DFT results

crystal & symmetry & case & method & result & measured \\
\hline
AgCu$_2$Ni & P$\bar{3}$m1 & - & EAM (force field) & frequency of the lowest Γ-point optical mode (negative values denote imaginary frequencies) 51.91 cm⁻¹ & - \\
MgGeO3 & C2/m & (001) surface, 22.9 Å film & r2SCAN meta-GGA & ionisation energy 6.58 eV & - \\
4H-SnS2 & P63mc & - & DFT-LDA & theoretical energy gap 0.85 eV & band gap 2.22 eV (4-layer polytype, optical absorption) \\
scandium aluminate & R3c & Zr substituting for Sc, 12.5% Zr-doped & r2SCAN meta-GGA & net spin magnetic moment per cell 0.999 μB; highest spin moment of any atom 0.383 μB & - \\
3R-molybdenum disulphide & R3m & 2D sheet, 2L & DFT-LDA & cleavage energy E$_{cl}$ 0.21 J m⁻² & - \\
Ga$_2$InN$_6$Sc$_3$ & Cm & - & r2SCAN meta-GGA & theoretical largest gap near E$_F$ 1.705 eV; theoretical HOMO-LUMO gap 1.705 eV & - \\
LaSr & P$\bar{6}$m2 & (11$\bar{2}$0) surface, 9.6 Å thick film & DFT (PBEsol) & E$_{surf}$ 0.60 J m⁻² & - \\
dizirconium silicide & I4/mcm & (101) surface, 4.1 Å thick film & vdW-DF-cx & vacuum work function 3.12 eV & - \\